{"formula": "CdSn5Se6", "sg": "Cmm2", "xc": "rVV10", "density ρ [g/cm3]": 5.653, "mean nearest-neighbor separation [Å]": 2.899, "lattice parameter along the a axis [Å]": 7.587, "unit-cell parameter b [Å]": 22.31, "lattice constant c [Å]": 4.096, "Se-site bond length averaged over the 4 nearest neighbours [Å]": 2.981}
{"formula": "copper dialuminide", "sg": "I4/mmm", "measured": "CuAl2 (I4/mcm): volume 14.96 Å³/atom (diffraction)", "xc": "DFT (PBEsol)", "V/N [Å³/atom]": 14.3}
{"formula": "cubic CsPbBr3", "sg": "Pm-3m", "measured": "volume 40.45 Å³/atom (diffraction)", "xc": "revPBE+SOC", "V/N [Å³/atom]": 45.1}
{"formula": "Mg3CdO4", "sg": "Pm-3m", "case": "under biaxial strain of -1.5% in the (111) plane", "xc": "DFT (r2SCAN)", "V/N [Å³/atom]": 10.4}
{"formula": "Ti2RuAl3", "sg": "I-4m2", "case": "under biaxial strain of +2.4% in the (001) plane", "xc": "DFT (PBE)", "electronic density of states near the Fermi level (within about 0.4 eV) [states/eV per atom]": 0.574, "E_strain [meV atom⁻¹]": 9.140, "average in-plane normal stress (+ tensile, − compressive) [GPa]": 3.756}
{"formula": "LiF", "sg": "Fm-3m", "case": "-0.8% uniaxial strain along [001]", "xc": "DFT (PBEsol)", "E_strain [meV atom⁻¹]": 0.202, "uniaxial stress σ (positive in tension) [GPa]": -0.897}
{"formula": "Co4GeSi3", "sg": "R3", "case": "under biaxial strain of +1% in the (10-10) plane", "xc": "DFT (PBEsol)", "theoretical band gap E_g [eV]": 0.00}
{"formula": "CdSnO2", "sg": "P4/nmm", "xc": "rev-vdW-DF2", "V/N [Å³/atom]": 16.4}